Simulation summary

[r2SCAN] aluminium diboride (space group P6/mmm), -0.5% [0001] uniaxial strain (remark: without LO-TO splitting): highest Γ-point phonon frequency = 1003 cm⁻¹; vs experiment: unstrained AlB2 (hexagonal AlB2-type, P6/mmm): highest zone-centre phonon 980 cm⁻¹ (Raman scattering)
[r2SCAN] IrVSi (space group F-43m): softest optical mode frequency at q = 0 (negative if unstable) = 257.4 cm⁻¹, average lattice thermal conductivity at 300 K = 44.34 W/(m·K), Tr(κ_L)/3 at 300 K with zero isotopic mass variance = 44.97 W/(m·K)
[LDA] cubic CaSiO3 perovskite (space group Pm-3m), +1.5% biaxial strain in the (110) plane: elastic strain energy = 6.548 meV per atom, direction-averaged in-plane stress σ_ip (positive for tension) = 8.081 GPa
[r2SCAN] ZnNaRbO2 (space group C2/m): highest zone-center phonon frequency of the computed cell = 531.5 cm⁻¹
[LDA] Hg5SSeTe3 (space group R3m), -1% [0001] uniaxial strain: mean atomic volume = 31 Å^3/atom
[PET-OMat-S (machine-learned potential)] lithium iron dioxide (space group P2/c): mean atomic volume = 9 Å^3/atom
[PBEsol] SnPbCa2O6 (space group P21/c): direction-averaged optical dielectric constant = 5.230, static refractive index n(0) averaged over directions = 2.287
[PBEsol] dimagnesium silicide (space group Fm-3m): mean atomic volume = 21 Å^3/atom; vs experiment: volume 21.34 Å³/atom (diffraction)
[rSCAN] Zn2NbHf (space group Fm-3m): formation energy = -0.1 eV per atom
[BLYP] GaV2C (space group R-3m): computed bandgap energy = 0.0 eV
[HSE06] ZrPdNiAl (space group F-43m): formation energy = -0.8 eV per atom
[TM] Ag2Co2Ba4CN (space group I4/mmm): electronic density of states near the Fermi level (within about 0.4 eV) = 0.548 states/eV per atom
[PET-OMat-S (machine-learned potential)] Ag2MnPbTe4 (space group I-42m) (remark: without LO-TO splitting): highest Γ-point phonon frequency = 215 cm⁻¹
[r2SCAN] InAgGeTe4 (space group I-4): hole eff. mass (directional harmonic avg.) = 0.268 mₑ, arithmetic mean of the Voigt and Reuss shear moduli = 12.37 GPa, Young's modulus (Voigt–Reuss–Hill average) = 31.88 GPa, elastic modulus C11 = 37.95 GPa, elastic modulus C12 = 13.00 GPa, elastic modulus C13 = 22.71 GPa
[PBEsol] InAuRa2O4 (space group P4/mmm), under biaxial strain of +1.5% in the (110) plane, other dimensions fixed: elastic strain energy = 5.495 meV per atom, direction-averaged in-plane stress σ_ip (positive for tension) = 3.012 GPa
[BEEF-vdW] VMoS2Se2 (space group P3m1), at a pressure of 1 GPa: electronic density of states near the Fermi level (within about 0.2 eV) = 0.225 states/eV per atom, degree of spin polarisation around E_F = -58.28 %, highest spin magnetic moment among all atomic sites = 0.894 μ_B